When rhombohedral CsRuO3 in #166 (on the lattice of RbRuO3) is calculated with r²SCAN (remark: doubtful: the average over energy may be far from the value at the Fermi level itself, and can even change the other way), the electronic density of states near the Fermi level (within about 0.2 eV) is 0.458 states/eV per atom. When rhombohedral Mn3Cr3Ge2 in #155 is calculated with HSE06, the electronic density of states near the Fermi level (within about 0.2 eV) is 0.661 states/eV per atom. We ran r2SCAN-L on tetragonal LuGa2Al2 in #139 and found that its electronic density of states near the Fermi level (within about 0.2 eV) is 0.385 states/eV per atom. Experimentally, Nd2NiO4 (P42/ncm) has an ordered moment of 3.2 μB (for Nd, at 1.5 K, by neutron diffraction, on a polycrystal). We ran PBEsol+SOC on Nd2NiO4 in I4/mmm and found that its electronic density of states near the Fermi level (within about 0.2 eV) is 1.605 states/eV per atom, its maximum spin magnetic moment on a single atom is 2.628 Bohr magnetons and its maximum magnitude of the site-projected orbital moment is 2.085 Bohr magnetons.